| formula | symmetry | system | theory | remark | result | measured |
|---|---|---|---|---|---|---|
| sodium calcium lutetium hydride NaCaLuH6 | P-6 | under an applied pressure of 10 GPa | LDA | - | calculated bandgap 2.89 eV | - |
| Mo3S4SeTe | Cm | under an applied pressure of 6 GPa | r2SCAN+D3(BJ) | - | length of lattice vector a 12.24 Å; b lattice parameter 3.204 Å; cell length c 9.589 Å; theoretical density 6.431 g cm⁻³; nearest-neighbor distance averaged over all atoms 2.424 Å; shortest center-to-vertex distance in the Mo coordination polyhedron 2.370 Å | - |
| indium antimonide InSb | - | +2% isotropic strain within the (001) plane | r2SCAN | - | theoretical density 5.472 g cm⁻³; nearest-neighbor distance averaged over all atoms 2.858 Å; shortest center-to-vertex distance in the In coordination polyhedron 2.858 Å; distance from In to its farthest first-shell neighbor 2.858 Å; strain perpendicular to the (001) plane -2.130 % | unstrained InSb (zincblende, F-43m): density 5780 kg/m³ (298 K) |
| zinc blende InN | - | - | PBEsol | - | Tr(κ_L)/3 at room temperature 114.9 W/(m K); mean phonon thermal conductivity κ_ph at room temperature, excluding phonon-isotope scattering 116.3 W/(m K) | InN (P63mc): thermal conductivity 1.2 W/(cm K) |
| lithium rhodium silicide LiRh6Si4 | P-6m2 | - | PET-MAD-S 1.6 (machine-learned potential) | - | atomic volume 13.9 A^3/atom | - |
| intermetallic Y3Fe2Zn | P4/mmm | - | HISS | doubtful | wavenumber of the lowest-lying optical phonon at the Brillouin zone centre (negative if imaginary) 79.09 cm⁻¹ | - |
| lithium scandium nickel silicide LiScNiSi | F-43m | - | PBEsol+DMFT | - | long-time d-shell moment in the paramagnet (maximum over sites) 0.017 μB; maximum equal-time d-shell moment 0.997 μB | - |
| calcium palladium hydride Ca2PdH4 | I4/mmm | - | HSE06 | doubtful: it includes the strain energy of another functional's geometry | E_f -0.63 eV/atom | - |
| β-GaN | - | - | WC | - | atomic volume 11.8 A^3/atom | GaN (P63mc): volume 11.52 Å³/atom (diffraction) |
| zirconium titanium silicide Zr2TiSi6 | C222 | - | vdW-DF2 | - | E_f -0.14 eV/atom | - |
| zinc hafnium nitride ZnHfN2 | R-3m | - | HSE06 | - | wavenumber of the lowest-lying optical phonon at the Brillouin zone centre (negative if imaginary) 61.18 cm⁻¹ | - |
| ordered Mg0.25Cd0.75S | C2/m | - | LDA | - | atomic volume 19.0 A^3/atom | - |
| rubidium zinc arsenide RbZnAs | P-6m2 | - | r2SCAN | - | E_f -0.58 eV/atom | - |
| V5Ni | Cmmm | at 1.5 GPa | r2SCAN | - | length of lattice vector a 2.990 Å; b lattice parameter 12.13 Å; cell length c 4.172 Å; theoretical density 6.877 g cm⁻³; nearest-neighbor distance averaged over all atoms 2.500 Å; shortest center-to-vertex distance in the Ni coordination polyhedron 2.500 Å | - |
| ordered Hg0.25Cd0.75S0.5Se0.5 | Pmm2 | - | HLE17 | - | reciprocal of the direction-averaged inverse hole effective mass 0.365 m_e | - |
| ordered Mg0.5Cd0.25Zn0.25Te | R3m | - | PBEsol | without LO-TO splitting | highest phonon wavenumber at q = 0 (without LO–TO splitting) 258 cm⁻¹ | - |
| Cd6S3SeTe2 | P3m1 | - | Stillinger-Weber (force field) | - | elastic stiffness constant C44 27.19 GPa; ν_H 0.266; polycrystalline longitudinal sound velocity 4.049 km/s; isotropic aggregate V_S 2.286 km/s; Θ_D (elastic) 249.0 K | - |
| PdRuF6 | R-3 | +1% biaxial strain in the (0001) plane | SevenNet-0 (machine-learned potential) | - | wavenumber of the lowest-lying optical phonon at the Brillouin zone centre (negative if imaginary) 107.1 cm⁻¹ | - |
| beryllium mercury magnesium selenide BeHgMgSe3 | Imm2 | - | r2SCAN+rVV10 | - | calculated minimum direct band gap 1.430 eV | - |
| magnesium telluride MgTe | R-3m | -1% [11-20] uniaxial strain | r2SCAN+D3(BJ) | without LO-TO splitting | highest phonon wavenumber at q = 0 (without LO–TO splitting) 264 cm⁻¹ | - |
| vanadium chromium niobium carbide VCrNbC3 | C2 | - | r2SCAN | - | D(E) averaged from about 0.4 eV below to about 0.4 eV above E_F 0.396 states/eV per atom; spin polarization P close to the Fermi level 11.29 %; highest spin moment of any atom 2.187 μB | - |
| Ag2InScSe3S | P1 | - | PBEsol | - | m_e* 0.27 m_e | - |
| ordered PtSe1.2Te0.8 | P3m1 | under an applied pressure of 2 GPa | r2SCAN+D3(BJ) | - | D(E) averaged from about 0.4 eV below to about 0.4 eV above E_F 0.298 states/eV per atom | - |
| KTl2InBr4 | P2/m | -2.4% biaxial strain in the (100) plane | r2SCAN | without LO-TO splitting | highest phonon wavenumber at q = 0 (without LO–TO splitting) 124 cm⁻¹ | - |
| Pd8Si3Ge | I4mm | - | PBEsol | - | polycrystalline longitudinal sound velocity 5.196 km/s; isotropic aggregate V_S 2.401 km/s; Θ_D (elastic) 330.0 K | - |
| SrMg4Sc | F-43m | +1.6% uniaxial strain along [110] | HSE06 | - | wavenumber of the lowest-lying optical phonon at the Brillouin zone centre (negative if imaginary) 111.8 cm⁻¹ | - |
| CoSn4 | Ccce | - | MACE-MPA-0 (machine-learned potential) | - | E_f -0.05 eV/atom | - |
| copper bismuth vanadium oxide CuBi2VO6 | C2/m | using the CuBi2MnO6 cell parameters | r2SCAN | doubtful: a control may not isolate what it is meant to, or may not be quite as described; without LO-TO splitting | highest phonon wavenumber at q = 0 (without LO–TO splitting) 701 cm⁻¹ | - |
| copper telluride CuTe2 | Pnnm | - | MS0 | - | atomic volume 23.7 A^3/atom | - |
| hafnium copper sulfide HfCu3S4 | P-43m | - | HSE12s+SOC | - | atomic volume 22.9 A^3/atom | - |
| BaMn2Sb2 | I4/mmm | - | PBEsol | not the ground state | wavenumber of the lowest-lying optical phonon at the Brillouin zone centre (negative if imaginary) 36.57 cm⁻¹ | - |
| silver manganese selenide AgMnSe2 | I-42d | - | MACE-MPA-0 (machine-learned potential) | not the ground state | wavenumber of the lowest-lying optical phonon at the Brillouin zone centre (negative if imaginary) 35.59 cm⁻¹ | - |